{"compound": "Cs23AlTh12Se36", "space_group": "Cm", "method": "HSEsol", "net spin moment [μ_B/atom]": 0.00}
{"compound": "NaDyO2 (10-14)", "space_group": "R-3m, No. 166", "system": "against: CdTe", "method": "r2SCAN+rVV10", "remark": "about 2.2 eV less on a face of like energy; 4f levels left out", "ionization energy (IE) calculated with a semilocal XC functional [eV]": 5.04, "electron affinity (semilocal DFT) [eV]": 0.03}
{"compound": "CuMgBeAlS4", "space_group": "Pc, No. 7", "method": "r2SCAN", "theoretical density [g cm⁻³]": 2.86, "decomposition energy ΔEd (compound minus competing phases) [meV per atom]": 29, "cohesive energy per atom [eV per atom]": 4.28}
{"compound": "rhombohedral YOF", "space_group": "R-3m, No. 166", "method": "a fit to the RPA's screening (on r2SCAN's bands)", "inverse screening length [Å⁻¹]": 1.46}
{"compound": "Hf2GeO6", "space_group": "I41/a", "method": "r2SCAN", "shear modulus [GPa]": 59, "E [GPa]": 163}
{"compound": "Ag2HgSnSeS3", "space_group": "Cm", "system": "interstitial H", "method": "a hydrogen-like model (on r2SCAN+rVV10's band mass)", "remark": "a hydrogen-like estimate", "trap depth of the deepest defect level, relative to the nearest band edge [eV]": 0.01, "donor ionization energy ΔED from the conduction band edge [eV]": 0.01}
{"compound": "Co10Pt20BP4 (001)", "space_group": "P4/m, No. 83", "system": "slab: large", "method": "r2SCAN", "r²SCAN adsorption energy of H2O [eV]": -0.28}
{"compound": "LaAg8Te6", "space_group": "R-3, No. 148", "method": "r2SCAN+rVV10", "bulk modulus K [GPa]": 33}
{"compound": "SrLaCdSbO6", "space_group": "Pc", "method": "HSEsol", "formation energy per atom [eV per atom]": -2.40}
{"compound": "Lu2SiO4(SO4)", "space_group": "I-4m2, No. 119", "method": "r2SCAN", "net spin moment [μ_B/atom]": 0.00}
{"compound": "Na2Cu(SO4)2 (001)", "space_group": "C2/m, No. 12", "method": "r2SCAN+U+rVV10", "VBM depth below vacuum [eV]": 7.54}
{"compound": "LiBeSb", "space_group": "P4/nmm", "method": "r2SCAN", "theoretical density [g cm⁻³]": 4.21, "decomposition energy ΔEd (compound minus competing phases) [meV per atom]": 58, "cohesive energy per atom [eV per atom]": 2.93}
{"compound": "LiSbO3", "space_group": "Pnna, No. 52", "method": "r2SCAN", "bulk modulus K [GPa]": 116}
{"compound": "PaNTe", "space_group": "P4/nmm", "system": "(001) surface", "method": "r2SCAN", "surface energy per unit area [J m⁻²]": 0.06}
{"compound": "YNiTl", "space_group": "Pmma", "system": "(201) surface, no spin", "method": "r2SCAN", "surface energy per unit area [J m⁻²]": 1.10}
{"compound": "RhTaO4", "space_group": "Cmm2, No. 35", "method": "r2SCAN", "calculated band gap [eV]": 0.45}
{"compound": "CsAsSe2", "space_group": "C2/c, No. 15", "method": "r2SCAN", "mean atomic volume [Å3/atom]": 38.0, "measured": "CsAsSe2 (Pbca): volume 34.04 Å³/atom (diffraction)"}
{"compound": "MgBeF4", "space_group": "P3121, No. 152", "method": "r2SCAN+rVV10", "theoretical density [g cm⁻³]": 2.46, "decomposition energy ΔEd (compound minus competing phases) [meV per atom]": 116, "cohesive energy per atom [eV per atom]": 5.12}
{"compound": "Pb2GaNbO6", "space_group": "R3", "method": "r2SCAN", "theoretical density [g cm⁻³]": 8.81, "decomposition energy ΔEd (compound minus competing phases) [meV per atom]": 40, "cohesive energy per atom [eV per atom]": 5.22}
{"compound": "Ta4Co2N", "space_group": "Fd-3m", "method": "r2SCAN", "weighted surface energy of the Wulff shape [J m⁻²]": 2.98, "flatness of the Wulff construction": 1, "equilibrium crystal shape (ECS) elongation": 1, "equilibrium crystal shape (ECS) sphericity Ψ": 0.98, "energy of formation of a 5 nm nanocrystal [eV per atom]": -0.281}
{"compound": "PtCd3", "space_group": "Pm-3m", "method": "r2SCAN", "bulk modulus K [GPa]": 109}
{"compound": "Dy2Ru2GaSi3", "space_group": "P21/m, No. 11", "method": "PBEsol", "remark": "4f levels left out", "calculated band gap [eV]": 0.00}
{"compound": "Ho2Mn2O7", "space_group": "P21, No. 4", "method": "r2SCAN+U", "remark": "4f levels left out", "calculated direct band gap [eV]": 0.89}
{"compound": "LiCd2Al5Te10", "space_group": "P1, No. 1", "method": "derived from HSE06, and from the study of doping limits (r2SCAN+rVV10, against HSE06's band edges)", "Fermi energy range ΔEF between the two doping limits [eV]": 0.79}
{"compound": "Li3CaLuSiN4", "space_group": "P21/m, No. 11", "method": "HSE06", "calculated band gap [eV]": 3.27}
{"compound": "NaCoTiO4", "space_group": "Pmmn, No. 59", "method": "r2SCAN", "formation energy per atom [eV per atom]": -2.32}
{"compound": "MgTi36Si17N18", "space_group": "P-6m2, No. 187", "method": "r2SCAN", "formation energy per atom [eV per atom]": -1.30}
{"compound": "Mg8PtMo15O56", "space_group": "P1", "method": "HSE06", "formation energy per atom [eV per atom]": -2.03}
{"compound": "Cu2CdSnTe2S2", "space_group": "Fmm2, No. 42", "method": "r2SCAN+rVV10", "net spin moment [μ_B/atom]": 0.00}
{"compound": "Rh3S8", "space_group": "R-3", "method": "r2SCAN", "formation energy per atom [eV per atom]": -0.49}
{"compound": "Ta10NbPd", "space_group": "P4/mmm, No. 123", "method": "r2SCAN", "formation energy per atom [eV per atom]": -0.07}
{"compound": "TaWC2 (10-12)", "space_group": "P63/mmc, No. 194", "method": "r2SCAN", "surface energy per unit area [J m⁻²]": 2.98}